{"compound": "Bi16O25", "space_group": "I-42m, #121", "method": "r2SCAN", "net magnetization [Bohr magnetons per atom]": 0.0}
{"compound": "Hf2Sb2H(001)", "space_group": "P-4m2, #115", "method": "r2SCAN", "WF [eV]": 4.4}
{"compound": "InO", "space_group": "I4/mmm, #139", "method": "DD-RSH-CAM with spin-orbit coupling", "computed bandgap difference (lowest direct − fundamental, DD-RSH-CAM) [eV]": 0.00}
{"compound": "Co4Be3Ge(112)", "space_group": "P4/mmm, #123", "method": "r2SCAN", "remark": "on (112), N next to Co, H to Be and Co", "EFS(NH3 dissociation, adjacent fragments, r²SCAN) [eV]": -1.44}
{"compound": "CuPdO2", "space_group": "Pmna", "method": "r2SCAN", "volume per atom [Å³ per atom]": 12}
{"compound": "Ga2SeS", "space_group": "P-3m1, #164", "method": "HSE06+D3", "computed minimum direct energy gap [eV]": 2.25, "computed band gap with SOC [eV]": 1.95, "density [g/cm^3]": 4.68, "E_compound − E_competing phases [meV atom⁻¹]": 11}
{"compound": "Zr15N16(-113)", "space_group": "P-1, #2", "method": "r2SCAN", "WF [eV]": 2.2}
{"compound": "InAsS3", "space_group": "Cmc21", "system": "interstitial H", "method": "the study of a defect (r2SCAN+rVV10, against HSE06's band edges)", "defect formation energy for a midgap Fermi level, minimized over the allowed atomic chemical potentials [eV]": 0.87}
{"compound": "Dy3Au3P4", "space_group": "I-43d", "method": "r2SCAN", "density [g/cm^3]": 9.99, "E_compound − E_competing phases [meV atom⁻¹]": 244}
{"compound": "Sn2As2Te5(0001)", "space_group": "P-3m1, #164", "method": "HSE06, as a correction to r2SCAN+rVV10", "HSE06 ionization potential of the most stable surface [eV]": 4.62, "HSE06 electron affinity [eV]": 4.33}
{"compound": "SrPdSi", "space_group": "P63/mmc", "system": "(11-24) surface", "method": "r2SCAN", "surface energy per unit area [J/m^2]": 0.9}
{"compound": "Cd15NiO16", "space_group": "Im-3m, #229", "method": "HSE06", "volume per atom [Å³ per atom]": 13}
{"compound": "α-BiTaO4", "system": "Zn_i", "method": "r2SCAN, against HSE06's band edges", "EC − ED [eV]": 1.14, "trap depth of the deepest defect level, relative to the nearest band edge [eV]": 1.14}
{"compound": "Sn2SeBr2", "space_group": "R-3m, #166", "method": "optB86b-vdW", "volume per atom [Å³ per atom]": 31}
{"compound": "Sr3Ge2O7", "space_group": "I4/mmm, #139", "method": "r2SCAN", "formation energy per atom [eV per atom]": -2.6}
{"compound": "Te3Se(001)", "space_group": "C2/m, #12", "method": "r2SCAN+rVV10", "WF [eV]": 4.9}
{"compound": "ilmenite-type KSbO3", "method": "optB86b-vdW", "net magnetization [Bohr magnetons per atom]": 0.0}
{"compound": "CdAlSbS", "space_group": "R3m, #160", "system": "Si_Al", "method": "a hydrogen-like model (on r2SCAN+rVV10's band mass)", "remark": "a hydrogen-like estimate", "donor level below the CBM (HSE06) [eV]": 0.02, "min(ET − EV, EC − ET) for the deepest defect level in HSE06 [eV]": 0.02}
{"compound": "Mg7In4", "space_group": "C2/m, #12", "method": "r2SCAN", "incompressibility [GPa]": 46}
{"compound": "Y2CuGeBi(30-38)", "space_group": "P6_3/mmc, #194", "method": "r2SCAN", "surface energy per unit area [J/m^2]": 1.2}
{"compound": "half-Heusler HfNiSn", "space_group": "F-43m", "lab value": "volume 18.76 Å³/atom (diffraction)", "method": "r2SCAN", "volume per atom [Å³ per atom]": 19}
{"compound": "CuGaSeS", "space_group": "Cc, #9", "method": "derived from HSE06, and from the study of doping limits (r2SCAN, against HSE06's band edges)", "Fermi energy range ΔEF between the two doping limits [eV]": 1.47}
{"compound": "Y2WO6", "space_group": "P2_12_12_1, #19", "lab value": "volume 12.98 Å³/atom (diffraction)", "method": "r2SCAN", "volume per atom [Å³ per atom]": 13}
{"compound": "Fe2Rh5Si", "space_group": "Pbam, #55", "method": "r2SCAN", "volume per atom [Å³ per atom]": 13}